{"compound": "hexagonal KSrCO3F", "space_group": "P-6m2, #187", "observed": "volume = 16.07 Å³/atom (293 K, diffraction)", "method": "LDA", "mean atomic volume [Å³/atom]": 14.9}
{"compound": "CSi2N4", "space_group": "P21/m", "method": "PBEsol", "mean atomic volume [Å³/atom]": 9.0}